Simulation summary

| Compound | Symmetry | System | expt. | Functional | Remark | Result |
|---|---|---|---|---|---|---|
| CaInSn | P6₃/mmc | at 0.5 GPa | - | HSE06 | doubtful | average DOS within approximately ±0.2 eV of the Fermi level 0.266 states/eV per atom |
| Rb₂CaBr₄ | I4/mmm | - | - | HSE06 | - | theoretical lowest direct bandgap 5.386 eV; harmonic average of the effective mass of holes over crystal directions 2.064 m₀ |
| AuCu | Pm3̄m | - | - | r2SCAN-L | - | average DOS within approximately ±0.2 eV of the Fermi level 0.308 states/eV per atom; avg. Fermi velocity v_F 10.68 10⁵ m/s |
| C₁₈H₁₄O₂Se₂ | P1̄ | biaxially strained by +1.5% in the (010) plane | - | HSE06+D3(BJ) | doubtful | harmonic average of the effective mass of holes over crystal directions 1.674 m₀ |
| K₃SbO₄ | P4̄3n | with the lattice vectors of Ag₃SbO₄ | - | HSE06 | - | theoretical lowest direct bandgap 5.088 eV |
| ordered Sn₁.₅Si₂.₅GeC₃ | P3m1 | - | - | vdW-DF-cx | - | average DOS within approximately ±0.4 eV of the Fermi level 0.137 states/eV per atom |
| ordered MgTe₀.₅Se₂.₅ | C2/c | - | - | MACE-MPA-0 (machine-learned potential) | - | bulk modulus B_0 32 GPa |
| Ba₂PdGa₃ | Fmmm | - | - | r2SCAN | - | ΔH_f -0.58 eV atom⁻¹ |
| 3R-CuAlO₂ | - | uniaxial strain ε = -1% along [0001] | unstrained CuAlO2 (R-3m): volume 10.04 Å³/atom (diffraction) | PBEsol | - | cell volume per atom 10.0 A^3/atom |
| ordered Sr₀.₅Ca₀.₅Mg₂Al₂N₄ | P1 | biaxially strained by +1.5% in the (001) plane | - | HSE06 | - | theoretical band gap 3.45 eV |
| ordered Mg₀.₂Hg₀.₄Zn₀.₄Se | R3m | with the lattice vectors of CdHg₂Zn₂Se₅ | - | r2SCAN | - | G_Hill 18.74 GPa; aggregate Young's modulus Y (VRH) 49.93 GPa; c11 73.92 GPa; c12 37.19 GPa; c13 33.15 GPa |
| wolframite-type GaTaO₄ | - | biaxially strained by +1% in the (010) plane | - | HSE06 | - | cell volume per atom 10.7 A^3/atom |
| Ru₄IrNi | P3m1 | - | - | LDA | - | theoretical band gap 0.00 eV |
| Ba₂LaRuO₆ | P1̄ | - | ordered moment 1.96 μB (powder, for Ru, neutron diffraction) | HLE17 | - | largest atomic spin magnetic moment 2.139 Bohr magnetons |
| CsB3S5 | P1 | +1.5% uniaxial strain along [100] | - | MACE-MPA-0 (machine-learned potential) | - | cell volume per atom 24.5 A^3/atom |
| HfTaW₂Ge₂ | P4mm | with the lattice vectors of HfTaV₂Ge₂ | - | HSE06 | - | average DOS within approximately ±0.2 eV of the Fermi level 0.398 states/eV per atom; c11 335.2 GPa; c12 400.6 GPa; c13 144.9 GPa; c33 487.8 GPa; c44 101.3 GPa |